With PBEsol, we obtain for Cd2HfO6Zr [P4/mmm, #123] a crystal density of 7.251 g/cm³, a mean nearest-neighbor separation of 2.198 Å, an a-axis lattice constant of 4.073 Å, a c lattice constant of 8.151 Å and an average of the 6 shortest interatomic distances from the Hf site of 2.032 Å.
Calculations on LiS [P6_3/mmc, #194] with PBEsol yield a crystal density of 2.048 g/cm³, a mean nearest-neighbor separation of 2.355 Å, an a-axis lattice constant of 3.938 Å, a c lattice constant of 9.421 Å and an average distance from the S site to the atoms in its nearest-neighbour shell of 2.148 Å.
Calculations on H6HgSr2 [I4/mmm, #139] with r2SCAN yield a crystal density of 5.402 g/cm³, a mean nearest-neighbor separation of 2.164 Å, an a-axis lattice constant of 4.216 Å, a c lattice constant of 13.21 Å and an average of the 4 shortest interatomic distances from the Sr site of 2.474 Å.
Calculations on Mg3Sb2 [Pn-3m, #224] with r2SCAN yield a crystal density of 3.624 g/cm³, a mean nearest-neighbor separation of 2.866 Å, an a-axis lattice constant of 6.619 Å and an average of the 6 shortest interatomic distances from the Sb site of 2.866 Å. Experiment gives Mg3Sb2 (P-3m1) a density of 4.088 g/cm³ (298 K).
With PBE+D3(BJ), we obtain for ordered MoS0.5Se1.5 [P3m1, #156] a crystal density of 6.686 g/cm³, a mean nearest-neighbor separation of 2.486 Å, an a-axis lattice constant of 3.244 Å, a c lattice constant of 12.56 Å and an average of the 6 shortest interatomic distances from the Mo site of 2.496 Å.
With PBEsol, we obtain for AlC2Ti3 [P6_3/mmc, #194] a crystal density of 4.338 g/cm³, a mean nearest-neighbor separation of 2.215 Å, an a-axis lattice constant of 3.050 Å, a c lattice constant of 18.50 Å and an average of the 6 shortest interatomic distances from the Al site of 2.878 Å. In the lab, it shows a density of 4.2 g/cm³ (312 MAX phase) and a = 3.08, c = 18.58 Å.
With PBE+D3(BJ), we obtain for Br4CuIn [P2/m, #10] a crystal density of 5.185 g/cm³, a mean nearest-neighbor separation of 2.670 Å, an a-axis lattice constant of 6.155 Å, a b-axis length of 3.889 Å, a c lattice constant of 6.662 Å and a conventional unit cell angle β of 90.44 °.
Calculations on ordered Sn0.5Ge0.5Se [P4mm, #99] with rev-vdW-DF2 yield a crystal density of 5.604 g/cm³, a mean nearest-neighbor separation of 2.759 Å, an a-axis lattice constant of 5.018 Å, a c lattice constant of 4.110 Å and an average of the 4 shortest interatomic distances from the Se site of 2.800 Å.
Calculations on AlGa2N4Sc [Pm, #6] with PBEsol yield a crystal density of 4.696 g/cm³, a mean nearest-neighbor separation of 1.929 Å, an a-axis lattice constant of 5.173 Å, a b-axis length of 3.240 Å, a c lattice constant of 5.642 Å and a conventional unit cell angle β of 90.11 °.
Calculations on Hg5S2Se2Te [R3m] with PBEsol yield a crystal density of 7.839 g/cm³, a mean nearest-neighbor separation of 2.619 Å, an a-axis lattice constant of 4.322 Å, a c lattice constant of 53.13 Å and an average of the 4 shortest interatomic distances from the Hg site of 2.653 Å.
Calculations on GaN2Y [P-4m2, #115] with PBEsol yield a crystal density of 5.367 g/cm³, a mean nearest-neighbor separation of 2.064 Å, an a-axis lattice constant of 3.457 Å, a c lattice constant of 4.832 Å and an average of the 4 shortest interatomic distances from the Y site of 2.212 Å.
Calculations on BaI2 [P-3m1, #164] with r²SCAN+D3(BJ) yield a crystal density of 4.176 g/cm³, a mean nearest-neighbor separation of 3.455 Å, an a-axis lattice constant of 5.124 Å, a c lattice constant of 6.840 Å and a shortest interatomic distance involving Ba of 3.455 Å. Experiment gives BaI2 (C23, Pnma) a density of 5.15 g/cm³.
With PBE, we obtain for InAlN2 [R3m] a crystal density of 5.322 g/cm³, a mean nearest-neighbor separation of 1.965 Å, an a-axis lattice constant of 3.330 Å, a c lattice constant of 16.55 Å and an average distance from the Al site to the atoms in its nearest-neighbour shell of 1.870 Å.
Calculations on NiTe [P6_3/mmc, #194] with PBEsol yield a crystal density of 8.655 g/cm³, a mean nearest-neighbor separation of 2.581 Å, an a-axis lattice constant of 3.800 Å, a c lattice constant of 11.43 Å and an average of the 6 shortest interatomic distances from the Ni site of 2.598 Å. As measured, NiTe (imgreite, P63/mmc) has a density of 8.47 g/cm³ (calculated from X-ray cell).
Calculations on La2O3 [P6/mmm] with r2SCAN yield a crystal density of 4.734 g/cm³, a mean nearest-neighbor separation of 2.458 Å, an a-axis lattice constant of 6.347 Å, a c lattice constant of 3.276 Å and a shortest interatomic distance involving La of 2.458 Å. In the lab, La2O3 (hexagonal, P-3m1) shows a density of 6.565 g/cm³.
With rev-vdW-DF2, we obtain for MgO2Sn [P2_1/m, #11] a crystal density of 4.489 g/cm³, a mean nearest-neighbor separation of 2.043 Å, an a-axis lattice constant of 4.986 Å, a b-axis length of 3.559 Å, a c lattice constant of 7.496 Å and a conventional unit cell angle β of 103.3 °.
With PBEsol, we obtain for Br6CsPb2Rb [P4/mmm, #123] a crystal density of 4.553 g/cm³, a mean nearest-neighbor separation of 3.177 Å, an a-axis lattice constant of 5.875 Å, a c lattice constant of 11.75 Å and an average of the 2 shortest interatomic distances from the Br site of 2.938 Å.
With LDA, we obtain for Ag7Li [Fm-3m, #225] (-0.8% uniaxial strain along [110]) a crystal density of 10.06 g/cm³, a mean nearest-neighbor separation of 2.792 Å, a shortest bond length from Ag to its first coordination sphere of 2.792 Å, a longest Ag–neighbour distance in the first coordination sphere of 2.816 Å and an average transverse strain of 0.272 %.
With PBEsol, we obtain for Pb3CGe2 [P3m1] a crystal density of 7.925 g/cm³, a mean nearest-neighbor separation of 2.518 Å, an a-axis lattice constant of 4.213 Å, a c lattice constant of 10.62 Å and an average distance from the Pb site to the atoms in its nearest-neighbour shell of 2.589 Å.
Calculations on Ge2NiPd2Pt [P-4m2, #115] with PBE yield a crystal density of 11.26 g/cm³, a mean nearest-neighbor separation of 2.464 Å, an a-axis lattice constant of 3.742 Å, a c lattice constant of 6.443 Å and an average of the 8 shortest interatomic distances from the Pt site of 2.569 Å.
Calculations on B2 PdTi [Pm-3m, #221] with PBEsol yield a crystal density of 8.349 g/cm³, a mean nearest-neighbor separation of 2.711 Å, an a-axis lattice constant of 3.131 Å and an average of the 8 shortest interatomic distances from the Ti site of 2.711 Å. In experiments on it, a = 3.18 Å (diffraction).
Calculations on Al2Be2NiZn [Pm, #6] with PBE yield a crystal density of 4.080 g/cm³, a mean nearest-neighbor separation of 2.281 Å, an a-axis lattice constant of 5.603 Å, a b-axis length of 4.866 Å, a c lattice constant of 6.417 Å and a conventional unit cell angle β of 114.2 °.
Calculations on AlCNbTi [P-6m2, #187] (P-6m2 order with 33% unlike pairs) with PBEsol yield a crystal density of 5.366 g/cm³ and a mean nearest-neighbor separation of 2.304 Å.
Calculations on cubic perovskite NbO3Sr (+1% uniaxial strain along [001]) with PBEsol yield a crystal density of 5.841 g/cm³, a mean nearest-neighbor separation of 2.173 Å, a shortest bond length from Nb to its first coordination sphere of 2.002 Å, a longest Nb–neighbour distance in the first coordination sphere of 2.026 Å and an average transverse strain of -0.225 %.
Calculations on As2MgO5 [Cmcm, #63] with PBEsol yield a crystal density of 4.455 g/cm³, a mean nearest-neighbor separation of 1.894 Å, an a-axis lattice constant of 3.784 Å, a b-axis length of 9.693 Å, a c lattice constant of 10.33 Å and an average of the 6 shortest interatomic distances from the As site of 2.024 Å.
With PBE, we obtain for Mg5S6Zn [R3, #146] a crystal density of 2.321 g/cm³, a mean nearest-neighbor separation of 2.421 Å, an a-axis lattice constant of 6.961 Å, a c lattice constant of 19.40 Å and an average of the 4 shortest interatomic distances from the S site of 2.450 Å.
With PBEsol, we obtain for Nb3Sn [P6_3/mmc, #194] a crystal density of 9.001 g/cm³, a mean nearest-neighbor separation of 2.840 Å, an a-axis lattice constant of 5.887 Å, a c lattice constant of 4.886 Å and an average of the 12 shortest interatomic distances from the Nb site of 2.953 Å. As measured, Nb3Sn (Cr3Si type, Pm-3n) has a density of 8.92 g/cm³ (from X-ray cell, X-ray density).
With PBEsol, we obtain for PdSi [Pm-3m, #221] a crystal density of 8.099 g/cm³, a mean nearest-neighbor separation of 2.617 Å, an a-axis lattice constant of 3.021 Å and an average of the 8 shortest interatomic distances from the Pd site of 2.617 Å. In experiments on PdSi (MnP type, Pnma), the density is 7.693 g/cm³ (X-ray density).
With PBEsol, we obtain for CoMn15 [Pm-3m, #221] a crystal density of 8.485 g/cm³, a mean nearest-neighbor separation of 2.412 Å, an a-axis lattice constant of 5.570 Å and an average of the 8 shortest interatomic distances from the Mn site of 2.412 Å.
Calculations on Al3Pt [P4/mmm, #123] with r2SCAN yield a crystal density of 7.509 g/cm³, a mean nearest-neighbor separation of 2.709 Å, an a-axis lattice constant of 2.819 Å, a c lattice constant of 7.683 Å and an average of the 12 shortest interatomic distances from the Pt site of 2.721 Å.
Calculations on alpha-quartz O2Si with PBEsol yield a crystal density of 2.578 g/cm³, a mean nearest-neighbor separation of 1.621 Å, an a-axis lattice constant of 4.958 Å, a c lattice constant of 5.453 Å and an average of the 4 shortest interatomic distances from the Si site of 1.623 Å. In experiments on O2Si (P3221), the density is 2.648 g/cm³ (α-quartz, calculated from cell) and a = 4.91, c = 5.41 Å (quartz, powder, natural mineral in iron ore, XRD Rietveld refinement).
Calculations on O4PbSi [I-4, #82] with PBEsol yield a crystal density of 4.574 g/cm³, a mean nearest-neighbor separation of 1.710 Å, an a-axis lattice constant of 5.362 Å, a c lattice constant of 7.559 Å and an average of the 4 shortest interatomic distances from the Pb site of 2.061 Å.